Simulation summary

Crystal, Space group, Case, measured, Functional, Remark, Result
aluminum (Al), "P6/mmm, hexagonal", -, Al (Fm-3m): volume 16.60 Å³/atom (diffraction), r²SCAN, -, average volume per atom 22.3 Å3/atom
bcc sulfur hexafluoride, -, -, -, r²SCAN+rVV10, -, net spin moment 0.00 Bohr magnetons per atom
Ca2NiWO6, P21/c, (011) surface, -, r²SCAN+U, -, surface energy γ 1.28 J/m²
wurtzite-derived Mg2SbN3, Cmc21, -, -, r²SCAN, -, hot-electron scattering time for polar LO-phonon emission 9.9 fs; Fröhlich energy-loss rate per hot electron 8.240 eV/ps; effective mass m* of hot electrons 0.262 mₑ; dielectric factor 1/ε∞ − 1/ε_0 in the Fröhlich cooling rate 0.0879
Pd2S3, "Pmmn, orthorhombic", -, -, HSE, -, calculated energy gap 1.07 eV
Fe2GeO5, P-1, -, -, r²SCAN+U, -, largest atom-resolved magnetic moment 4.00 μB; Js 0.00 T; energy by which FM order is favored over the best competing order -48 meV per magnetic atom
magnesium cyanamide (MgCN2), "R-3m, rhombohedral", -, formation enthalpy -61 kcal/mol (298 K), the RPA on formation and cohesion (on r²SCAN's orbitals), -, RPA formation energy -0.67 eV/atom; RPA cohesive energy 5.17 eV/atom
N3SrW(010) slab, "P1, triclinic", -, -, r²SCAN, may be polar, surface energy γ 1.22 J/m²
In2Sc3Te6, "C2/m, monoclinic", -, -, r²SCAN, -, enthalpy of formation -1.07 eV/atom
LaRhSb, "Pnma, orthorhombic", -, -, r²SCAN, -, average volume per atom 23.5 Å3/atom
CuN2NiSr2, "P21/m, monoclinic", -, -, r²SCAN, -, D_calc 5.13 g/cm^3; E_hull (compound itself excluded from the hull) 4 meV atom⁻¹; cohesive energy per atom 4.22 eV/atom
Ga2N2TaTi3, "P3m1, trigonal", -, -, r²SCAN, -, shear modulus μ 115 GPa; Young's modulus 286 GPa
Pd4Sc3Sn, "Im-3m, cubic", -, -, r²SCAN, -, D_calc 7.94 g/cm^3; E_hull (compound itself excluded from the hull) 98 meV atom⁻¹; cohesive energy per atom 4.77 eV/atom; density of states at the Fermi energy 0.58 per eV per atom
cryolite-type sodium aluminum hexahydride, -, -, -, the RPA on a reaction (on r²SCAN's orbitals), -, average energy to remove all H2 in the random phase approximation 0.96 eV per molecule
Al3CoO6, "R3, rhombohedral", -, -, r²SCAN, -, bulk modulus B 259 GPa
MgTaOs2, Fm-3m, -, -, r²SCAN, -, net spin moment 0.00 Bohr magnetons per atom
Sc6SeTe2, "P-62m, hexagonal", -, -, r²SCAN, -, shear modulus μ 54 GPa; Young's modulus 133 GPa
AlC3Th3(102) slab, "P4/mmm, tetragonal", -, -, r²SCAN, -, E_vac − EF 3.70 eV
forsterite (Mg2SiO4), Pnma, -, "volume 10.34 Å³/atom (296 K, diffraction)", the RPA on the volume (on r²SCAN's orbitals), -, RPA atomic volume 10.32 Å3/atom
Ga8Sb7P, F-43m, -, -, HSE, -, average volume per atom 27.8 Å3/atom
Al2BaGeS6(1-10) slab, "P1, triclinic", -, -, r²SCAN, -, surface energy γ 0.52 J/m²
Ga3Sr2, "Immm, orthorhombic", -, -, the RPA on formation and cohesion (on r²SCAN's orbitals), -, RPA formation energy -0.393 eV/atom; RPA cohesive energy 2.64 eV/atom
orthorhombic TiNiSi, Pnma, -, -, r²SCAN, -, D_calc 5.75 g/cm^3; E_hull (compound itself excluded from the hull) -81 meV atom⁻¹; cohesive energy per atom 5.54 eV/atom; density of states at the Fermi energy 0.12 per eV per atom
K5Te3, "I4/m, tetragonal", -, -, r²SCAN, -, shear modulus μ 10 GPa; Young's modulus 25 GPa